Calculated properties

rMS-RPBEl run on Sr2MgIr3Sb4 in P-4m2, neutral Sb-on-Ir antisite (4-fold site), 30-atom cell, from the pure elements (remark: doubtful: it includes the strain energy of another functional's geometry) finished: formation energy = -0.10 eV
PBEsol+DMFT run on B4MnNbTa in Imm2, Sn atom occupying a Ta lattice site, 1 in 5 finished: largest lasting moment of a d shell in the paramagnet = 1.950 μB, largest instantaneous moment of a d shell = 2.560 μB
HSE06 run on GeSbV, (100) slab, about 7 Å thick (on the ordered crystal's own axes), with Ta for the outermost V finished: density of states within about 0.2 eV of the Fermi level = 0.576 states/eV per atom
HSE06 run on Fe6BGe2 in P-62m, Sb substituting for Ge, 1 in 6 (remark: doubtful: it includes the strain energy of another functional's geometry) finished: substitution energy = 1.20 eV
r²SCAN run on HfMo2Nb6, (001) slab, about 9 Å thick (on the ordered crystal's own axes), with Ti for the outermost Nb finished: density of states within about 0.2 eV of the Fermi level = 0.968 states/eV per atom
sX-LDA run on KTe2Y in R-3m, (10-10) surface plane, 7.7 Å film finished: calculated smallest direct gap = 1.265 eV
r2SCAN+SOC run on CoGa5Sr in P4/mmm, Ge atom occupying a Ga lattice site (12-fold site), 1 in 20 finished: substitution energy = -0.01 eV
LDA run on AlNNiSc in P4/nmm, (100) surface plane, 9.9 Å film finished: density of states within about 0.2 eV of the Fermi level = 0.510 states/eV per atom
BLYP run on Ba6Mg2In in Fmmm, (100) surface, 6.1 Å film (remark: doubtful: it includes the strain energy of another functional's geometry) finished: surface energy = 0.38 J/m2
PBEsol run on B3Hf2 in Cmcm finished: density of states within about 0.4 eV of the Fermi level = 0.311 states/eV per atom
r²SCAN run on Pb2CdSe3 in P-3m1, neutral Pb-on-Cd antisite, 24-atom cell, from the pure elements finished: formation energy = 0.09 eV
PBEsol run on CaCdMg2SeTe3 in Immm finished: calculated band gap = 0.39 eV
BEEF-vdW run on Hf2ZrNi in Pnma, (100) surface, 8.8 Å film (remark: doubtful: it includes the strain energy of another functional's geometry) finished: surface energy = 1.87 J/m2
PBEsol run on KLi2RbTe2 in P4mm finished: bulk modulus = 20 GPa
HSE06 run on Ga2N5Sc3 in Immm finished: calculated smallest direct gap = 2.179 eV
HSE06+D3(BJ) run on 1T-PtS2, Pd atom occupying a Pt lattice site, 5.56% Pd (remark: doubtful: it relaxed to a cell whose proportions differ from the given one's by over 8%) finished: calculated widest gap near the Fermi level = 0.392 eV, calculated gap between filled and empty levels = 0.392 eV [lab value: undoped PtS2 (P-3m1): band gap = 0.7 eV (powder, quoted from Hulliger)]